formula	space group	observed	method	remark	top optical phonon [cm⁻¹]
tetragonal Mg₁₄NiVO₁₆	#123	-	r2SCAN+U	without LO-TO splitting	636
YAuTe2	Amm2	-	r2SCAN+rVV10	has imaginary modes; without LO-TO splitting	166
Cs2PdI6	I4/mmm	-	r2SCAN+rVV10	has imaginary modes; without LO-TO splitting	207
rhombohedral Ba₄IrO₆	#167	-	r2SCAN meta-GGA	without LO-TO splitting	539
Ni20Ga3B6	Fm-3m	-	r2SCAN meta-GGA	without LO-TO splitting	575
triclinic MnSb₃(PO₄)₆	#1	-	r2SCAN+U	without LO-TO splitting	1279
Rb2W3O9(TeO3)	P31c	-	r2SCAN meta-GGA	without LO-TO splitting	972
LuCu2Si2	I4/mmm	-	r2SCAN meta-GGA	without LO-TO splitting	486
triclinic CsSbO(OH)₄	#2	-	r2SCAN meta-GGA	without LO-TO splitting	3696
rhombohedral CaSi(BO₃)₂	#148	-	r2SCAN meta-GGA	without LO-TO splitting	1266
tetragonal CoMnCrO₄	#91	-	r2SCAN+U	without LO-TO splitting	675
orthorhombic Bi₂TeSe₂	#71	Bi2TeSe2 (rhombohedral tetradymite-type, R-3m): highest zone-centre phonon = 159 cm⁻¹ (300 K, polarised micro-Raman)	r2SCAN+rVV10	has imaginary modes; without LO-TO splitting	144
orthorhombic Al₅Sb₃Se₃	#25	-	r2SCAN+rVV10	without LO-TO splitting	414
rhombohedral Sr₄SnO₆	#167	-	r2SCAN meta-GGA	without LO-TO splitting	569
tetragonal CaCoFeF₆	#102	-	r2SCAN+U	without LO-TO splitting	494
inverse spinel nickel gallate	#74	-	r2SCAN+U	has imaginary modes; without LO-TO splitting	709
orthorhombic Mg₃Ta₂O₈	#64	-	r2SCAN meta-GGA	without LO-TO splitting	885
rhombohedral KScTeSe	#160	-	r2SCAN+rVV10	without LO-TO splitting	263
tetragonal Al₂CS	#115	-	r2SCAN meta-GGA	without LO-TO splitting	715
MnCN2	R-3m	-	r2SCAN meta-GGA	without LO-TO splitting	2057
Na2ZnPt2O6	C2/m	-	r2SCAN meta-GGA	without LO-TO splitting	592
cubic MgCr₄Se₈	#216	-	r2SCAN meta-GGA	without LO-TO splitting	315
UOF4	R3m	-	r2SCAN meta-GGA	without LO-TO splitting	916